formula; symmetry; case; functional; remark; calculated electronic band gap [eV]; measured
Cu2GaAlSe4; Aem2; -; DFT (r2SCAN); doubtful: the gap is so narrow that the bands may be crossed or inverted; 0.12; CuAl0.5Ga0.5Se2 (alloy): band gap = 2.21 eV (single crystal, 10 K, from A exciton series, wavelength-modulated reflectivity)
Ca2Co2O5; P4/mmm, tetragonal; -; OFR2; not the ground state; 0.00; -
Zr3SSe5; Cm; -; HSE06+D3(BJ); -; 1.08; -
CuNiY; Pmma, orthorhombic; -; r2SCAN+rVV10; -; 0.00; -
Ge5Pb3Se2Te6; Cm, monoclinic; uniaxial strain ε = -1% along [100]; hybrid DFT (HSE06); -; 0.77; -
CeFN; R-3m, rhombohedral; strained +5.4% in shear between [1-100] and [0001]; hybrid DFT (HSE06); -; 2.19; -
ordered Hg0.25Zn0.75S0.25Te0.75; R3m, rhombohedral; -0.75% (0001) biaxial strain; hybrid DFT (HSE06); -; 0.51; -
Ir2PdPt; P4/mmm, tetragonal; using the Ir2PtNi cell parameters; DFT (PBEsol); -; 0.00; -
Na4NiPtSe4; Cm, monoclinic; -; hybrid DFT (HSE06); -; 1.68; -
BaS; Pm-3m, cubic; -; PBEsol+D3(BJ); -; 1.20; BaS (Fm-3m): optical gap = 3.88 eV (at an unstated temperature)
LuSF; P4/nmm; -; AM05; -; 1.28; -
C4H12Br4CuN2; C2/c, monoclinic; under 3 GPa pressure; HSE06+D3; -; 2.07; -
Cu5Au5Sn2; P2; at 7.5 GPa; BEEF-vdW; -; 0.00; -
Ag2Au9Pd; C2/m, monoclinic; -; HISS; -; 0.00; -
Cr2KO8RbSr; R3m, rhombohedral; -; HLE16; -; 2.85; -
Zr3TiTe8; R-3m; at 1 GPa; HSE06+D3(BJ); -; 0.00; -
AlCr2LuO6; R3, rhombohedral; -; HSEsol; -; 4.19; -
rock salt SnTe; Fm-3m, cubic; uniaxial strain ε = -1.6% along [001]; HSE12; -; 0.24; unstrained SnTe (NaCl type, Fm-3m): band gap = 0.18 eV (300 K)
C2H7N3Se2; P-1, triclinic; -; vdW-DF2; -; 0.94; -
ordered W0.5Mo0.5Se0.75Te1.25; Cm, monoclinic; under 4 GPa pressure; DFT (r2SCAN); -; 0.67; -
Bi2O2Se; I4/mmm, tetragonal; strained +2.25% in shear between [001] and [100]; LDA (VWN); -; 0.38; -
As2BiCa4Mg2Sb; Cm, monoclinic; uniaxial strain ε = -0.5% along [001]; hybrid DFT (HSE06); -; 1.56; -
AuMgRuTa; F-43m, cubic; using the MgTaRuIr cell parameters; vdW-DF3-opt2; -; 0.00; -
N4Ta2VW; P3m1, trigonal; -1.2% (0001) biaxial strain; PBEsol+DMFT; -; 0.00; -